Simulation summary

r2SCAN+D3(BJ) gives CuSn3O4 (I4mm) (remark: not the ground state) a crystallographic density Dx of 5.979 g/cm³, a mean NN distance of 2.040 Å, a length of lattice vector a of 5.349 Å, a lattice parameter c of 9.389 Å and a mean distance d_avg of the 4 nearest atoms from the Cu site of 1.936 Å.
r²SCAN predicts that the rubidium silver arsenide Rb3Ag3As2 (R-3m) has a crystallographic density Dx of 5.026 g/cm³, a mean NN distance of 2.952 Å, a length of lattice vector a of 6.192 Å, a lattice parameter c of 21.78 Å and a mean distance between the Rb site and its first-shell neighbors of 3.826 Å.
GGA-PBEsol gives Lu2Fe2O3Se2 (I4/mmm) a crystallographic density Dx of 8.439 g/cm³, a mean NN distance of 2.192 Å, a length of lattice vector a of 3.798 Å, a lattice parameter c of 18.21 Å and a mean distance d_avg of the 4 nearest atoms from the Lu site of 2.185 Å.
r2SCAN+D3(BJ) predicts that Ti3Se4Te2 (C2/m) has a crystallographic density Dx of 5.560 g/cm³, a mean NN distance of 2.583 Å, a length of lattice vector a of 14.11 Å, a unit cell dimension b of 3.596 Å, a lattice parameter c of 8.860 Å and a cell angle beta (conventional cell) of 108.2 deg.
r²SCAN gives TaNbSi2 (R-3m) a crystallographic density Dx of 8.099 g/cm³, a mean NN distance of 2.565 Å, a length of lattice vector a of 3.632 Å, a lattice parameter c of 17.77 Å and a mean distance d_avg of the 6 nearest atoms from the Nb site of 2.571 Å.
r²SCAN gives HfTiZn4Al6 (I-42m) a crystallographic density Dx of 5.365 g/cm³, a mean NN distance of 2.594 Å, a length of lattice vector a of 5.549 Å, a lattice parameter c of 13.06 Å and a mean distance d_avg of the 9 nearest atoms from the Zn site of 2.732 Å.
r²SCAN gives Sn3Ge3C2 (R3m) a crystallographic density Dx of 6.374 g/cm³, a mean NN distance of 2.254 Å, a length of lattice vector a of 3.210 Å, a lattice parameter c of 52.36 Å and a mean distance d_avg of the 4 nearest atoms from the C site of 2.035 Å.
HSE predicts that the magnesium lead zinc telluride MgPbZn4Te6 (P3m1) has a crystallographic density Dx of 5.398 g/cm³, a mean NN distance of 2.716 Å, a length of lattice vector a of 4.405 Å, a lattice parameter c of 23.04 Å and a mean distance d_avg of the 4 nearest atoms from the Pb site of 3.128 Å.
Experimentally, NS2 (phase not stated) has a density of 2.21 g/cm³. r2SCAN+D3(BJ) gives NS2 (Im-3) a crystallographic density Dx of 2.108 g/cm³, a length of lattice vector a of 9.039 Å and a mean distance between the S site and its first-shell neighbors of 1.540 Å.
r²SCAN predicts that TiRuPt2Si5 (P3m1) has a crystallographic density Dx of 7.882 g/cm³, a mean NN distance of 2.460 Å, a length of lattice vector a of 4.004 Å, a lattice parameter c of 10.31 Å and a mean distance d_avg of the 8 nearest atoms from the Pt site of 2.515 Å.
r²SCAN predicts that CaCoAgSi2 (I-4m2) has a crystallographic density Dx of 5.108 g/cm³, a mean NN distance of 2.563 Å, a length of lattice vector a of 4.119 Å, a lattice parameter c of 10.08 Å and a mean distance d_avg of the 4 nearest atoms from the Ag site of 2.451 Å.
HSE gives gallium tantalate (P-421m) a crystallographic density Dx of 8.044 g/cm³ and a mean NN distance of 1.950 Å.
r²SCAN gives the sodium palladium antimonide NaPdSb (P63/mmc) a crystallographic density Dx of 7.020 g/cm³, a mean NN distance of 2.841 Å, a length of lattice vector a of 4.767 Å, a lattice parameter c of 6.039 Å and a mean distance d_avg of the 12 nearest atoms from the Na site of 3.119 Å.
Measurements on CS2 (Cmce) find a density of 1.554 g/cm³. r2SCAN+D3(BJ) predicts that CS2 (P42/mnm) has a crystallographic density Dx of 1.581 g/cm³, a mean NN distance of 1.547 Å, a length of lattice vector a of 5.247 Å, a lattice parameter c of 5.808 Å and a mean distance between the S site and its first-shell neighbors of 1.547 Å.
r²SCAN predicts that Mo3Rh intermetallic (Pm-3n) (-0.75% (110) biaxial strain) has a crystallographic density Dx of 10.71 g/cm³, a mean NN distance of 2.544 Å, a shortest Rh–X distance (X in the first shell) of 2.757 Å, a distance from rhodium to the furthest atom in its first coordination sphere of 2.784 Å and an out-of-plane strain normal to (110) of 0.779 %.
Measurements on La2NiO4 (Cmce) find a = 5.462, b = 12.561, c = 5.497 Å (diffraction, on the paper's own axes). Measurements on La2NiO4 (Fmmm) find a density of 7.02 g/cm³ (powder, 298 K, from literature cell parameters, X-ray density). GGA-PBEsol predicts that low-temperature orthorhombic La2NiO4 has a crystallographic density Dx of 7.338 g/cm³, a mean NN distance of 2.136 Å, a length of lattice vector a of 5.301 Å, a unit cell dimension b of 12.77 Å, a lattice parameter c of 5.356 Å and a mean distance d_avg of the 4 nearest atoms from the Ni site of 1.885 Å.
r²SCAN gives L12 VPd3 (-1% (001) biaxial strain) a crystallographic density Dx of 10.62 g/cm³, a mean NN distance of 2.714 Å, a shortest V–X distance (X in the first shell) of 2.714 Å and a distance from vanadium to the furthest atom in its first coordination sphere of 2.747 Å.
r²SCAN gives TiRu3CN3 (P3m1) a crystallographic density Dx of 8.202 g/cm³, a mean NN distance of 2.011 Å, a length of lattice vector a of 3.016 Å, a lattice parameter c of 10.41 Å and a mean distance d_avg of the 6 nearest atoms from the Ru site of 2.207 Å.
r²SCAN predicts that InGaNAs (Cm) has a crystallographic density Dx of 6.037 g/cm³, a mean NN distance of 2.166 Å, a length of lattice vector a of 12.37 Å, a unit cell dimension b of 3.750 Å, a lattice parameter c of 6.585 Å and a cell angle beta (conventional cell) of 99.98 deg.
GGA-PBEsol gives Mn2CuSnS4 (I-42m) a crystallographic density Dx of 4.278 g/cm³, a mean NN distance of 2.324 Å, a length of lattice vector a of 5.429 Å, a lattice parameter c of 11.07 Å and a mean distance d_avg of the 4 nearest atoms from the Cu site of 2.275 Å.
r²SCAN predicts that the cesium magnesium tin arsenide CsMg2Sn2As3 (Pmmm) has a crystallographic density Dx of 4.481 g/cm³, a mean NN distance of 2.898 Å, a length of lattice vector a of 4.531 Å, a unit cell dimension b of 4.782 Å, a lattice parameter c of 11.01 Å and a mean distance d_avg of the 4 nearest atoms from the Sn site of 2.841 Å.
GGA-PBEsol predicts that Ba3Li3CdAu4 (Cm) has a crystallographic density Dx of 7.949 g/cm³, a mean NN distance of 2.942 Å, a unit cell dimension b of 4.538 Å, a lattice parameter c of 7.936 Å, a cell angle beta (conventional cell) of 115.7 deg and a mean distance d_avg of the 10 nearest atoms from the Li site of 3.136 Å.
r²SCAN gives IrPtCuAl3 intermetallic (Cmmm) a crystallographic density Dx of 10.78 g/cm³, a mean NN distance of 2.560 Å, a length of lattice vector a of 4.186 Å, a unit cell dimension b of 12.60 Å, a lattice parameter c of 12.43 Å and a mean distance d_avg of the 14 nearest atoms from the Ir site of 2.763 Å.
HSE predicts that HfSi6C7 (Imm2) has a crystallographic density Dx of 4.664 g/cm³, a mean NN distance of 1.895 Å, a length of lattice vector a of 3.127 Å, a unit cell dimension b of 22.34 Å, a lattice parameter c of 4.394 Å and a mean distance d_avg of the 4 nearest atoms from the Hf site of 2.127 Å.
GGA-PBEsol predicts that the manganese germanide Mn3Ge (Pm-3n) has a crystallographic density Dx of 8.846 g/cm³, a mean NN distance of 2.299 Å, a length of lattice vector a of 4.467 Å and a mean distance d_avg of the 14 nearest atoms from the Mn site of 2.596 Å.
r²SCAN gives Pd6CoNi2Sn3 (C2/m) a crystallographic density Dx of 10.68 g/cm³, a mean NN distance of 2.732 Å, a length of lattice vector a of 9.573 Å, a unit cell dimension b of 5.592 Å, a lattice parameter c of 6.804 Å and a cell angle beta (conventional cell) of 90.95 deg.
Experimentally, unstrained NbC (Fm-3m) has a density of 7.6 g/cm³ (given as specific gravity). r²SCAN gives rock-salt niobium carbide (Fm-3m) (-0.8% (110) biaxial strain) a crystallographic density Dx of 7.827 g/cm³, a mean NN distance of 2.223 Å, a shortest Nb–X distance (X in the first shell) of 2.223 Å, a distance from niobium to the furthest atom in its first coordination sphere of 2.238 Å and an out-of-plane strain normal to (110) of 0.508 %.
r²SCAN predicts that the strontium cadmium germanide SrCd4Ge3 (P4/mmm) has a crystallographic density Dx of 6.602 g/cm³ and a length of lattice vector a of 4.650 Å.
r²SCAN gives Fe3Ni2 intermetallic (P-3m1) a crystallographic density Dx of 7.398 g/cm³, a mean NN distance of 2.365 Å, a length of lattice vector a of 3.902 Å, a lattice parameter c of 4.851 Å and a mean distance between the Fe site and its first-shell neighbors of 2.559 Å.
GGA-PBEsol predicts that ScMnPd2 intermetallic (P4/mmm) has a crystallographic density Dx of 8.438 g/cm³, a mean NN distance of 2.752 Å, a length of lattice vector a of 4.086 Å, a lattice parameter c of 3.686 Å and a mean distance d_avg of the 12 nearest atoms from the Pd site of 2.797 Å.
r²SCAN predicts that TiCoCuNi intermetallic (F-43m) (remark: doubtful: a missing or small moment may come from starting with too little spin, or none) has a crystallographic density Dx of 8.036 g/cm³, a mean NN distance of 2.486 Å, a length of lattice vector a of 5.742 Å and a mean distance d_avg of the 8 nearest atoms from the Ni site of 2.486 Å.
r²SCAN gives CdPb3SSe3 (Imm2) (Imm2-ordered, unlike-pair fraction 50%) a crystallographic density Dx of 7.426 g/cm³, a mean NN distance of 2.853 Å, a length of lattice vector a of 8.520 Å, a unit cell dimension b of 12.09 Å and a lattice parameter c of 8.709 Å.